First-principles data

r2SCAN run on TaMoN (P4/nmm) finished: ρ_calc = 13.06 g/cm3, avg. NN distance rNN = 2.193 Å, lattice constant a = 3.076 Å, cell length c = 7.821 Å, average nearest-neighbor distance at the 5-coordinate Ta site = 2.214 Å; vs experimental value: a = 3.081, c = 7.8 Å (diffraction)
PET-OMAD-S (machine-learned potential) run on Ag₂Sc₂S₃Se (C2) finished: atomic volume = 24 Å^3/atom
WC run on PdAg₃ (Pm-3m) (remark: doubtful) finished: average DOS within approximately ±0.2 eV of the Fermi level = 0.264 states/eV per atom
PBEsol on HSE06 bands with spin–orbit coupling run on GeSiC₂ (P-6m2) finished: isotropic average of the electron mobility at T = 300 K = 174.8 cm²/Vs, basal-plane component of the electron mobility tensor at 300 K = 236.7 cm²/Vs, mobility of electrons parallel to the c axis at T = 300 K = 50.86 cm²/Vs, electron mobility along the stress direction at 300 K = 236.7 cm²/Vs, electron mobility μe at 300 K averaged over directions normal to the stress axis = 143.8 cm²/Vs, isotropically averaged hole mobility (T = 300 K) = 65.42 cm²/Vs